Computed values

DFT (PBEsol) gives the (100) surface of Ge11C [C2] (12.2 Å film) a work function of 4.4 eV. r2SCAN meta-GGA predicts that a substitutional Ga impurity at the Mg site in monoclinic MgAu2F8 [P21/c] (1 of 4 replaced) has a lattice constant a of 5.492 Å, a lattice constant b of 5.518 Å, a lattice constant c of 10.69 Å, a mean distance from the doped site to its 6 nearest neighbours of 1.903 Å and a change in volume per atom of -0.261 %. DFT (PBEsol) predicts that a neutral Pd-site vacancy (site 3 of 3) in rhombohedral Pd3NiSe6 [R3] (30-atom cell, chemical potentials of the pure elements) has a defect formation energy of 1.3 eV. HSE12 gives a substitutional Na impurity at the Ta site (site 1 of 2) in triclinic BiTaO4 (1 of 4 replaced) a computed widest gap near the Fermi level of 3.184 eV and a computed gap between filled and empty levels of 3.184 eV. When undoped BiTaO4 (P-1) is measured, the band gap is 3.06 eV (powder, UV-vis diffuse reflectance). BLYP gives the (110) surface plane of tetragonal Na3BrI2 [I4/mmm] (film 9.4 angstroms in thickness) a computed smallest direct gap of 3.849 eV. r2SCAN+SOC predicts that orthorhombic Hf2ZrRhAu2Al3 [Amm2] has a density of states within about 0.2 eV of the Fermi level of 0.447 states/eV per atom. r2SCAN meta-GGA predicts that the (010) surface plane of monoclinic Nb2Te3 [C2/m] (film 7.3 angstroms in thickness) has a density of states within about 0.2 eV of the Fermi level of 0.409 states/eV per atom. DFT (PBEsol) gives a neutral Pt vacancy (site 2 of 3) in SrPt3 [R-3m] (36-atom cell, Sr-rich) a defect formation energy of -0.1 eV.